Ta3Te2 [I4/mmm] was studied in r2SCAN+D3(BJ), where its energy of formation equals -0.28 eV per atom.
ordered ScTe0.75Se0.25 [Pm-3m] was studied in DFT (r2SCAN), where its energy of formation equals -1.36 eV per atom.
Within DFT-LDA, Au4K2AsPSe8 [P222] (remark: doubtful: it includes the strain energy of another functional's geometry) is found to have an energy of formation of -0.24 eV per atom.
CoIr [R-3m] was studied in hybrid DFT (HSE06) (remark: doubtful: it includes the strain energy of another functional's geometry), where its energy of formation equals 0.02 eV per atom.
Within DFT (PBEsol), In2MgSiO6 [I4/m] is found to have an energy of formation of -2.08 eV per atom.
AgPtO2 [C2/m] was studied in hybrid DFT (HSE06) (remark: doubtful: it includes the strain energy of another functional's geometry), where its energy of formation equals -0.30 eV per atom.
Within SevenNet-l3i5 (machine-learned potential), Nb4SnC2P [P-6m2] is found to have an energy of formation of -0.64 eV per atom.
Al5S6 [C2/m] was studied in DFT (r2SCAN), where its energy of formation equals -0.88 eV per atom.
Within DFT (PBEsol), Ba3MoO6 [C2/m] is found to have an energy of formation of -2.64 eV per atom.
PtPdZr2Ge2 [Pmc21] was studied in WC (remark: doubtful: it includes the strain energy of another functional's geometry), where its energy of formation equals -1.00 eV per atom.
Within DFT (PBEsol), NaBaSr3Ta3O12 [R-3m] is found to have an energy of formation of -2.94 eV per atom.
WMoV2O10 [P-4] was studied in DFT (r2SCAN) (remark: doubtful: it includes the strain energy of another functional's geometry), where its energy of formation equals -2.37 eV per atom.
Pd3Mo [I4/mmm] was studied in hybrid DFT (HSE06) (remark: doubtful: it includes the strain energy of another functional's geometry), where its energy of formation equals -0.06 eV per atom.
Zr3Y [P63/mmc] was studied in WC (remark: doubtful: it includes the strain energy of another functional's geometry), where its energy of formation equals 0.06 eV per atom.
Within r2SCAN+D3(BJ)-ATM, α-SrSiO3 [C2/c] (remark: doubtful: it includes the strain energy of another functional's geometry) is found to have an energy of formation of -3.30 eV per atom. As measured, it has a formation enthalpy of -3.386 eV/atom (298 K, Kubaschewski's thermochemical tables).
Within DFT (PBEsol), Ga2Al3BSb6 [Cm] is found to have an energy of formation of 0.03 eV per atom.
TaNbNi2Al4 [Cm] was studied in hybrid DFT (HSE06) (remark: doubtful: it includes the strain energy of another functional's geometry), where its energy of formation equals -0.24 eV per atom.
Within hybrid DFT (HSE06), AgCd3Pt [Cm] is found to have an energy of formation of -0.24 eV per atom.
Within DFT (PBEsol), PtTl2Cl5Br [I4mm] is found to have an energy of formation of -0.81 eV per atom.
Ta2Zr4Si4C [C2/m] was studied in DFT (r2SCAN), where its energy of formation equals -0.49 eV per atom.
Zn2Cu2PdTi2 [R-3m] was studied in PET-OMat-S (machine-learned potential), where its energy of formation equals -0.23 eV per atom.
Within WC, ordered FeSi1.25Ge0.75 [C2] (remark: doubtful: it includes the strain energy of another functional's geometry) is found to have an energy of formation of -0.16 eV per atom.
InCuY [P-62m] was studied in DFT (r2SCAN), where its energy of formation equals -0.52 eV per atom.
AlIn4P2Sb3 [Cm] was studied in hybrid DFT (HSE06), where its energy of formation equals -0.26 eV per atom.
GaRh2La2 [Cmce] was studied in DFT (PBEsol), where its energy of formation equals -0.76 eV per atom.
TiMgN2 [R-3m] was studied in r2SCAN+D3(BJ)-ATM, where its energy of formation equals -1.62 eV per atom.
FeAlO4 [I41md] was studied in DFT (PBEsol) (remark: not the ground state), where its energy of formation equals -1.89 eV per atom.
A nanosheet of AgSeO3 [P21/m] (1 layer) was studied in rVV10, where its energy of formation equals -0.45 eV per atom.
Within hybrid DFT (HSE06), W4Lu3YN12 [C2] is found to have an energy of formation of -1.05 eV per atom.
ordered W0.75Mo0.25C [Imm2] was studied in WC (remark: doubtful: it includes the strain energy of another functional's geometry), where its energy of formation equals -0.27 eV per atom.
Al2Si2S5O [Cm] was studied in DFT (r2SCAN), where its energy of formation equals -1.18 eV per atom.
ordered Mg0.25Cd0.75O [Pmmm] was studied in RPA@r2SCAN (remark: doubtful: it includes the strain energy of another functional's geometry), where its energy of formation equals -1.66 eV per atom.